Pt6GeSi2 in #174 | optB88-vdW | theoretical band gap 0.00 eV
CdSe (cadmium selenide), (10-10)-oriented film, thickness of about 11 Å, with substitution of the outermost Se by S | HSE06 | theoretical band gap 2.24 eV
TiC (titanium carbide), (001)-oriented film, around 11 Å in thickness | revPBE | theoretical band gap 0.00 eV
Ge2STe in #160, (11-20) slab, 10.0 Å thick | PBE | theoretical band gap 0.57 eV
rutile SnO2 in P42/mnm, (001) surface, 6.4 Å film | HSE06@PBE | theoretical band gap 2.45 eV; vs lab value: bulk SnO2 (rutile, P42/mnm): band gap = 3.5 eV
alpha-magnesium bismuthide, (11-20) slab, 4.7 Å thick | HSE03 | theoretical band gap 1.26 eV; vs lab value: Mg3Bi2 (amorphous): optical gap = 0.42 eV (film, annealed at 200 K, 40.4 at.% Bi, optical absorption)
NbSnSe2Te2 in #10 | PBE+D3(BJ) | theoretical band gap 0.00 eV
tetragonal zircon bismuth vanadate, (110) slab, 7.8 Å thick | PBE+U | theoretical band gap 2.40 eV
HfC (hafnium carbide), (110)-oriented film, thickness of about 10 Å, with substitution of the outermost C by S | LDA | theoretical band gap 0.00 eV
MgGeN2 (magnesium germanium nitride) in #156, (11-20) slab, 16.0 Å thick | PBE0@PBE | theoretical band gap 2.54 eV; vs lab value: MgGeN2 (Pna21): band gap = 4.28 eV (film, optical transmittance)
MgTa2O6 (magnesium tantalate) in #136, (001) slab, 9.2 Å thick | HSE06@PBE | theoretical band gap 4.60 eV; vs lab value: MgTa2O6 (P42/mnm): optical gap = 4.28 eV (at an unstated temperature, from the absorption edge in transmission, on a single crystal)
PtSb2 (platinum diantimonide) in #164, (10-10) slab, 10.4 Å thick | r2SCAN | theoretical band gap 0.00 eV; vs lab value: bulk PtSb2 (pyrite, Pa-3): band gap = 0.1 eV (indirect, optical absorption)
SnSiO4 in #65, (010) slab, 9.7 Å thick | HSE06@PBE | theoretical band gap 3.04 eV
WMoS4 in #59 | HSEsol | theoretical band gap 1.34 eV; vs lab value: WMoS4 (alloy, P63/mmc): band gap = 1.4 eV (photoluminescence at ambient conditions)
Ti2SiGe in C2/m, (010) surface, 3.6 Å film | r²SCAN+SOC | theoretical band gap 0.00 eV
CsTlClI in #99, (110) slab, 17.1 Å thick | LDA | theoretical band gap 2.54 eV
WTiO4 in I-4m2, (100) surface, 3.9 Å film | PBEsol | theoretical band gap 0.00 eV
SrSnO3 (strontium stannate) in #74 | PW91 | theoretical band gap 1.64 eV; vs lab value: SrSnO3 (Pnma): band gap = 4.1 eV
Janus SnSSe in #156 | HSE06 | theoretical band gap 1.44 eV; vs lab value: SnSSe (alloy, P-3m1): band gap = 1.59 eV (nanostructure, diffuse reflectance)
Zr2TaWC4 in #2 | LDA | theoretical band gap 0.00 eV
HfSnS2Se2 in #10 | PBE | theoretical band gap 0.00 eV
HfZrS4 in #12, 2D slab, 1-layer | HSE06 | theoretical band gap 1.92 eV
HfTiO4 (hafnium titanate) in #7, (010) slab, 5.0 Å thick | PBE | theoretical band gap 3.39 eV; vs lab value: HfTiO4 (orthorhombic, Pbcn): optical gap = 3.42 eV (film, as deposited, indirect allowed transition, XPS Hf:Ti 0.48:0.52, optical absorption)
cubic tin telluride, (001) slab, 15.7 Å thick | HSE06 (remark: doubtful: the k-points may have missed a band edge, or a crossing of bands) | theoretical band gap 0.54 eV; vs lab value: bulk SnTe (rock salt, Fm-3m): band gap = 0.18 eV
o-hafnium oxide in #29, (100) slab, 5.3 Å thick | LDA (remark: doubtful: the cells may differ in a second way, such as a distortion that only some of them made, so their differences needn't come from the stated change) | theoretical band gap 3.88 eV; vs lab value: bulk HfO2 (phase not stated): band gap = 5.9 eV
PbSeO3 in P21/m, (001) surface, 6.4 Å film | PBE | theoretical band gap 3.72 eV; vs lab value: bulk PbSeO3 (P21/m): band gap = 3.17 eV
AgPS3 in #12, (110) slab, 5.7 Å thick | HSE06@PBE | theoretical band gap 2.75 eV
CuPt-ordered Ga2PAs, (11-20) slab, 7.8 Å thick | PW91 | theoretical band gap 1.15 eV; vs lab value: bulk Ga2PAs (alloy, F-43m): band gap = 2.0 eV (300 K)
TiMnGa2 in #47, (110) slab, 6.6 Å thick | PBEsol | theoretical band gap 0.00 eV
SnGeO4 in #109 | LDA | theoretical band gap 1.32 eV
InAlN2 in #156 | GLLB-SC | theoretical band gap 2.05 eV; vs lab value: Al0.5In0.5N (alloy, wurtzite, P63mc): optical gap = 2.56 eV (film, sputtered on sapphire, degenerate n-type 10^20-10^21 cm-3, Burstein-Moss shifted)
SrSnP, (100)-oriented film, thickness: approx. 9 Å, indexing: ordered cell | r2SCAN | theoretical band gap 0.00 eV